1. ThNF [R-3m, no. 166]: hybrid DFT (HSE06) computed least direct gap 3.28 eV; vs experiment: band gap 3.0 eV (approximate experimental value)
2. KLuO2 [R-3m]: hybrid DFT (HSE06) computed least direct gap 5.38 eV, density 6.65 g/cm³, energy above competing phases -158 meV/atom
3. YNi2ScO6 [R3, no. 146]: hybrid DFT (HSE06) computed least direct gap 2.56 eV, density 5.47 g/cm³
4. Na2ZnH4 [I4/mmm, no. 139]: hybrid DFT (HSE06) computed least direct gap 4.22 eV
5. Ca2NBr [R-3m, no. 166]: hybrid DFT (HSE06) computed least direct gap 3.55 eV
6. TlHgBr3 [Pnma]: hybrid DFT (HSE06) computed least direct gap 2.92 eV
7. MgZrRhTl [F-43m, no. 216]: hybrid DFT (HSE06) computed least direct gap 1.59 eV
8. Nb2S3Cl4 [P1, no. 1]: hybrid DFT (HSE06) computed least direct gap 2.55 eV
9. CsYTe2 [R-3m, no. 166]: hybrid DFT (HSE06) computed least direct gap 2.53 eV
10. SrGa2P2 [P6_3/mmc, no. 194]: hybrid DFT (HSE06) computed least direct gap 1.16 eV
11. Li2Tm3PS4 [R3m, no. 160]: hybrid DFT (HSE06) (remark: 4f levels left out) computed least direct gap 2.56 eV
12. K2P2S6 [Immm]: hybrid DFT (HSE06) computed least direct gap 2.65 eV
13. ordered Cd0.25Zn0.75O [Pmn2_1, no. 31]: hybrid DFT (HSE06) computed least direct gap 2.00 eV; vs experiment: Cd0.25Zn0.75O (alloy, P63mc): band gap 2.46 eV (film, near-band-edge luminescence)
14. Ba2TiPoO6 [Fm-3m]: hybrid DFT (HSE06) computed least direct gap 3.37 eV
15. BaAl4Te7 [Pmn2_1, no. 31]: hybrid DFT (HSE06) computed least direct gap 2.39 eV, computed band gap with spin-orbit coupling 2.18 eV
16. GeAsSe [Pnna, no. 52]: hybrid DFT (HSE06) computed least direct gap 2.38 eV
17. CuHS [P-3m1, no. 164]: hybrid DFT (HSE06) computed least direct gap 1.49 eV
18. ZnNBr2 [P2/m, no. 10]: hybrid DFT (HSE06) computed least direct gap 3.65 eV
19. PbBeF4 [I-42m, no. 121]: hybrid DFT (HSE06) computed least direct gap 6.85 eV
20. Tl2TeS2 [Imm2, no. 44]: hybrid DFT (HSE06) computed least direct gap 0.80 eV
21. CsPbF3 [Amm2, no. 38]: hybrid DFT (HSE06) computed least direct gap 4.38 eV
22. Cs2ZrI6 [Fm-3m, no. 225]: hybrid DFT (HSE06) computed least direct gap 2.64 eV
23. TlC4N3 [P-1, no. 2]: hybrid DFT (HSE06) computed least direct gap 4.02 eV
24. AgFeSe2 [Pmc2_1, no. 26]: hybrid DFT (HSE06) computed least direct gap 1.63 eV
25. LiCr2SbO6 [R3]: r2SCAN+U computed least direct gap 2.67 eV
26. Ba2MnCd3Sb4 [P3m1, no. 156]: hybrid DFT (HSE06) computed least direct gap 0.71 eV
27. TlBaScBr6 [Pc, no. 7]: hybrid DFT (HSE06) computed least direct gap 4.11 eV
28. Rb(AsF3)(BF4) [P-1, no. 2]: hybrid DFT (HSE06) computed least direct gap 7.76 eV
29. K10Na9Cl19 [C2/m, no. 12]: hybrid DFT (HSE06) computed least direct gap 6.36 eV
30. LuAgCd3Se5 [P3m1]: hybrid DFT (HSE06) computed least direct gap 1.56 eV
31. RbBi2F7 [Pmmn, no. 59]: DFT (r2SCAN) computed least direct gap 4.81 eV
32. CsSbO3 [R-3, no. 148]: hybrid DFT (HSE06) computed least direct gap 4.57 eV